Q: What does r²SCAN give for hexagonal tripotassium antimonide (K3Sb) [P6_3/mmc, no. 194] (at 1.5 GPa) (remark: without LO-TO splitting)?
A: The highest Γ-point phonon frequency is 153 cm^-1.

Q: What does SevenNet-l3i5 (machine-learned potential) give for tetragonal ordered Mg0.5Cd0.5Te [P-4m2, no. 115] (+2.4% uniaxial strain along [001]) (remark: without LO-TO splitting)?
A: The highest Γ-point phonon frequency is 227 cm^-1.

Q: What does MACE-MPA-0 (machine-learned potential) give for cubic AuZnGa [F-43m, no. 216] (remark: without LO-TO splitting)?
A: The highest Γ-point phonon frequency is 135 cm^-1.

Q: What does PET-OMAD-S (machine-learned potential) give for rhombohedral LaAgO2 [R-3m, no. 166] (remark: without LO-TO splitting)?
A: The highest Γ-point phonon frequency is 557 cm^-1.

Task: estimate the SevenNet-0 (machine-learned potential) result for tetragonal Sr2ZrHfO6 [P4mm, no. 99] (remark: without LO-TO splitting).
Answer: highest Γ-point phonon frequency 764 cm^-1

Task: estimate the GGA-PBE result for trigonal ordered Cd0.5Zn0.5Te [P3m1, no. 156] (-0.75% biaxial strain in the (0001) plane) (remark: without LO-TO splitting).
Answer: highest Γ-point phonon frequency 165 cm^-1

Task: estimate the PET-OMat-S (machine-learned potential) result for orthorhombic Tl2Ga2SeTe3 [Fmm2, no. 42] (remark: without LO-TO splitting).
Answer: highest Γ-point phonon frequency 233 cm^-1

Q: What does GGA-PBE give for tetragonal In4SbAs2P [P-42m, no. 111] (remark: without LO-TO splitting)?
A: The highest Γ-point phonon frequency is 268 cm^-1.

Task: estimate the GGA-PBEsol result for orthorhombic BaSrZrSnO6 [Pmmm, no. 47] (remark: without LO-TO splitting).
Answer: highest Γ-point phonon frequency 779 cm^-1

Task: estimate the GGA-PBEsol result for orthorhombic RbScOSe [Pmm2, no. 25] (remark: without LO-TO splitting).
Answer: highest Γ-point phonon frequency 457 cm^-1

Task: estimate the GGA-PBEsol result for cubic Sb2Ti2O7 [Fd-3m, no. 227] (remark: without LO-TO splitting).
Answer: highest Γ-point phonon frequency 748 cm^-1

Q: What does PET-OMAD-S+D3(BJ) (machine-learned potential) give for hexagonal WMoS2Se2 [P-6m2, no. 187] (remark: without LO-TO splitting)?
A: The highest Γ-point phonon frequency is 452 cm^-1.

Task: estimate the vdW-DF-cx result for rhombohedral SnPbSSe [R3m, no. 160] (remark: without LO-TO splitting).
Answer: highest Γ-point phonon frequency 189 cm^-1

Q: What does MACE-MPA-0 (machine-learned potential) give for trigonal HfMoN2 [P-3m1, no. 164] (remark: without LO-TO splitting)?
A: The highest Γ-point phonon frequency is 471 cm^-1.

Task: estimate the GGA-PBEsol result for tetragonal Ag4OI2 [I4/mmm, no. 139] (remark: without LO-TO splitting).
Answer: highest Γ-point phonon frequency 432 cm^-1

Task: estimate the MACE-MPA-0+D3(BJ) (machine-learned potential) result for rhombohedral InAlO3 [R32, no. 155] (remark: without LO-TO splitting).
Answer: highest Γ-point phonon frequency 672 cm^-1

Q: What does Stillinger-Weber (force field) give for trigonal ordered HgS0.5Te0.5 [P3m1, no. 156] (+1% biaxial strain in the (0001) plane, other dimensions held) (remark: without LO-TO splitting)?
A: The highest Γ-point phonon frequency is 322 cm^-1.

Task: estimate the PET-MAD-S 1.6 (machine-learned potential) result for monoclinic GaSb3Se2Te4 [Cm, no. 8] (remark: without LO-TO splitting).
Answer: highest Γ-point phonon frequency 216 cm^-1

Q: What does PET-MAD-S 1.6 (machine-learned potential) give for orthorhombic ordered TiSi0.5Ge0.5 [Pmmm, no. 47] (remark: without LO-TO splitting)?
A: The highest Γ-point phonon frequency is 376 cm^-1.

Task: estimate the GFN1-xTB (tight binding) result for SiGe [Cm] (-1.6% biaxial strain in the (010) plane) (remark: without LO-TO splitting).
Answer: highest Γ-point phonon frequency 438 cm^-1
Measurements on Si0.5Ge0.5 (diamond-type random alloy, Fd-3m) find a highest zone-centre phonon of 490 cm⁻¹ (film, 300 K, Raman scattering).

Q: What does GGA-PBE give for orthorhombic zirconium orthogermanate (ZrGeO4) [Cmmm, no. 65] (remark: without LO-TO splitting)?
A: The highest Γ-point phonon frequency is 756 cm^-1.
Measurements on ZrGeO4 (I41/a) find a highest zone-centre phonon of 802 cm⁻¹ (powder, Raman spectroscopy).

Task: estimate the GGA-PBE result for theta-aluminium oxide (+0.5% uniaxial strain along [010]) (remark: without LO-TO splitting).
Answer: highest Γ-point phonon frequency 801 cm^-1
In experiments on unstrained Al2O3 (corundum, R-3c), the highest zone-centre phonon is 751 cm⁻¹ (ceramic, Raman backscattering).

Task: estimate the PET-MAD-S 1.6 (machine-learned potential) result for KNaI2 [R-3m] (-1.5% biaxial strain in the (0001) plane) (remark: without LO-TO splitting).
Answer: highest Γ-point phonon frequency 156 cm^-1

Task: estimate the GGA-PBE result for omega-phase titanium (+3% biaxial strain in the (10-10) plane) (remark: without LO-TO splitting).
Answer: highest Γ-point phonon frequency 205 cm^-1